NbMo2WS8 (space group Imm2) | GFN1-xTB (tight binding) | volume: 17.1 Å³ per atom
tetragonal Ba2ZrTiO6 (space group P4/mmm), biaxial ε∥ = -2%, (110) plane | DFT-r2SCAN | volume: 13.4 Å³ per atom
monoclinic In4S3Se3 (space group P2/m) | vdW-DF | volume: 27.4 Å³ per atom
orthorhombic WRuCuAl (space group Pmmm), under 2.5 GPa | MACE-MPA-0 (machine-learned potential) | volume: 14.1 Å³ per atom
orthorhombic PbGe2SiO8 (space group Imm2), under 4 GPa | DFT (LDA) | volume: 9.7 Å³ per atom
wurtzite GaP | DFT-PBE | volume: 20.9 Å³ per atom; vs expt.: GaP (F-43m): volume 20.24 Å³/atom (diffraction)
trigonal Ca2AsCl (space group P3m1), biaxial ε∥ = +3%, (0001) plane | PBE+D3 | volume: 30.9 Å³ per atom
In3GaN3As (space group P3m1), +1% biaxial strain in the (11-20) plane | DFT-PBE | volume: 17.9 Å³ per atom
tetragonal RuNiSi4 (space group P4/mmm) | LAK | volume: 14.1 Å³ per atom
Ag3Bi2SbO6 (space group P-3m1) | SevenNet-l3i5 (machine-learned potential) | volume: 15.8 Å³ per atom
rhombohedral ScIn2GaO6 (space group R3), biaxial ε∥ = +1%, (0001) plane | MACE-MPA-0 (machine-learned potential) | volume: 12.2 Å³ per atom
rhombohedral InAlSe3 (space group R-3c), under 2 GPa | DFT-PBE | volume: 22.8 Å³ per atom